First-principles data

MACE-MPA-0 (machine-learned potential) run on LuAuGe (#186), uniaxial strain ε = -0.5% along [0001] finished: cell volume per atom = 20.2 Å^3/atom [measured: unstrained LuAuGe (P63mc): volume 19.68 Å³/atom (diffraction)]
LDA run on MgSc4CdAl2 (#166), -1% (10-10) biaxial strain finished: calculated electronic band gap = 0.00 eV